{"compound": "CoNi3Si8", "space_group": "C2/m, no. 12", "system": "+2% biaxial strain in the (100) plane", "method": "DFT-PBEsol", "length of lattice vector a [Å]": 12.43, "unit-cell edge length b [Å]": 3.869, "unit-cell edge length c [Å]": 6.677, "D_calc [g cm⁻³]": 4.834, "mean nearest-neighbour distance [Å]": 2.312, "minimum distance from Ni to its nearest neighbors [Å]": 2.301}
{"compound": "white tin (Sn)", "system": "-2% biaxial strain in the (001) plane", "method": "PET-MAD-S 1.6 (machine-learned potential)", "remark": "without LO-TO splitting", "ω_max(Γ) [cm^-1]": 129, "expt.": "unstrained Sn (beta-Sn, body-centred tetragonal, I41/amd): highest zone-centre phonon 125.1 cm⁻¹ (300 K, Raman scattering)"}